Simulation summary

At the r²SCAN level, beta-VAg₃O₄ shows a volume of 15.2 Å³/atom. When VAg3O4 (C2/c) is measured, the volume is 14.55 Å³/atom (153 K, diffraction).
According to r²SCAN, BiY₂N (P4/nmm, No. 129) has a volume of 23.4 Å³/atom.
According to r²SCAN, Pd₃Ca (Pm-3m, No. 221) has a volume of 17.1 Å³/atom.
According to HSE, La₂O₆Se (C2/c, No. 15) has a volume of 14.4 Å³/atom.